{"formula": "columbite CaNb2O6", "xc": "AM05", "calculated least direct gap [eV]": 3.90}
{"formula": "rock-salt SrSe", "case": "at the r2SCAN+rVV10 geometry", "xc": "B3LYP", "calculated least direct gap [eV]": 4.19, "experiment": "smallest direct gap 4.47 eV (NaCl structure, 2 K, at X)"}
{"formula": "Ba2In2Se5", "sg": "#61", "xc": "PBE+D3", "calculated least direct gap [eV]": 1.42}
{"formula": "olivine-type Cd2GeO4", "case": "geometry optimized with r2SCAN", "xc": "G0W0@r2SCAN", "calculated least direct gap [eV]": 3.27}
{"formula": "BN", "sg": "F-43m", "xc": "PBE0", "calculated least direct gap [eV]": 11.41, "experiment": "BN (hexagonal (h-BN), P63/mmc): smallest direct gap 6.45 eV (film, doped, 300 K, photocurrent excitation spectroscopy)"}
{"formula": "Tl3AsSe3", "sg": "#160", "case": "at the r2SCAN+rVV10 geometry", "xc": "G0W0@r2SCAN", "calculated least direct gap [eV]": 1.41, "experiment": "band gap 1.3 eV"}
{"formula": "RuIn3", "sg": "#136", "case": "geometry optimized with r2SCAN", "xc": "an optimally tuned hybrid with spin-orbit coupling", "calculated least direct gap [eV]": 0.80}
{"formula": "Tm2CdS4", "sg": "#227", "case": "geometry optimized with r2SCAN", "xc": "G0W0@PBE", "remark": "4f levels left out", "calculated least direct gap [eV]": 2.45, "experiment": "band gap 2.4 eV (spinel)"}
{"formula": "ZrSeS", "sg": "#156", "xc": "PBE+D3", "calculated least direct gap [eV]": 1.21}
{"formula": "InCl3", "sg": "C2/m", "xc": "HSE06", "calculated least direct gap [eV]": 5.22}
{"formula": "Tl2Hg3Te4", "sg": "#15", "xc": "HSE06", "calculated least direct gap [eV]": 1.54, "experiment": "optical gap 0.9 eV (at an unstated temperature)"}
{"formula": "Ca10Ge16B6O51", "sg": "#32", "xc": "PBEsol", "calculated least direct gap [eV]": 3.19}
{"formula": "lawsonite (CaAl2Si2O7(OH)2·H2O)", "sg": "#63", "xc": "LAK", "calculated least direct gap [eV]": 6.14}
{"formula": "rock-salt CaSe", "sg": "Fm-3m", "xc": "HSE06", "calculated least direct gap [eV]": 4.05, "experiment": "smallest direct gap 4.9 eV (NaCl type, single crystal, 2 K, direct gap at X point)"}
{"formula": "rock-salt PbTe", "case": "at the r2SCAN+rVV10 geometry", "xc": "evGW0", "calculated least direct gap [eV]": 1.28, "experiment": "smallest direct gap 0.32 eV (rocksalt, 300 K, direct)"}
{"formula": "SrMn2As2", "sg": "#164", "xc": "B3LYP", "calculated least direct gap [eV]": 2.20}
{"formula": "KCu4AsS4", "sg": "#4", "case": "geometry optimized with r2SCAN", "xc": "CAM-B3LYP", "calculated least direct gap [eV]": 5.07}
{"formula": "CdCl2", "sg": "#166", "xc": "revPBE", "remark": "it relaxed far from the starting structure", "calculated least direct gap [eV]": 3.81, "experiment": "band gap 6.4 eV (single crystal, near-normal-incidence reflectance)"}
{"formula": "Al2SiO4(OH)2", "sg": "Pnma", "xc": "HSE06+D3", "calculated least direct gap [eV]": 7.68}
{"formula": "Cs2Hg3I8", "sg": "#8", "xc": "HSE06", "remark": "it relaxed far from the starting structure", "calculated least direct gap [eV]": 2.82}
{"formula": "Bi3O4Cl", "sg": "#15", "case": "geometry optimized with r2SCAN", "xc": "G0W0@r2SCAN", "calculated least direct gap [eV]": 4.10}
{"formula": "CaZn2N2", "sg": "#164", "xc": "revPBE", "calculated least direct gap [eV]": 0.57, "experiment": "band gap 1.9 eV (crystalline CaZn2N2, powder, 300 K, optical absorption)"}
{"formula": "scheelite-type PbMoO4", "case": "geometry optimized with r2SCAN", "xc": "G0W0@r2SCAN", "calculated least direct gap [eV]": 4.51}
{"formula": "monoclinic ZnAs2", "xc": "HSE06", "calculated least direct gap [eV]": 0.92, "experiment": "band gap 0.9 eV (298 K)"}
{"formula": "Na2O", "sg": "Fm-3m", "xc": "PBE", "calculated least direct gap [eV]": 1.88}
{"formula": "Bi2CdS4", "sg": "#12", "case": "at the r2SCAN+rVV10 geometry", "xc": "G0W0@r2SCAN", "calculated least direct gap [eV]": 2.22}
{"formula": "alpha-Bi2O3", "xc": "r2SCANh", "calculated least direct gap [eV]": 3.66, "experiment": "Bi2O3 (β, tetragonal, P-421c): band gap 2.58 eV"}
{"formula": "NdFeO3", "sg": "#62", "xc": "r2SCAN0", "remark": "4f levels left out", "calculated least direct gap [eV]": 5.11, "experiment": "optical gap 2.06 eV (orthorhombic)"}
{"formula": "Cd2SnO4", "sg": "#55", "case": "geometry optimized with r2SCAN", "xc": "B3LYP", "calculated least direct gap [eV]": 2.41}
{"formula": "yttrium gallium garnet (Y3Ga5O12)", "case": "geometry optimized with r2SCAN", "xc": "HSE06", "calculated least direct gap [eV]": 5.35, "experiment": "band gap 6.6 eV (garnet, 298 K)"}
{"formula": "CoP2", "sg": "#14", "xc": "revPBE+D3", "calculated least direct gap [eV]": 0.48, "experiment": "band gap 0.34 eV (powder, temperature dependence of resistivity)"}
{"formula": "Rh2S3", "sg": "#60", "xc": "rev-vdW-DF2", "calculated least direct gap [eV]": 0.22, "experiment": "band gap 0.8 eV (300 K, thermal activation)"}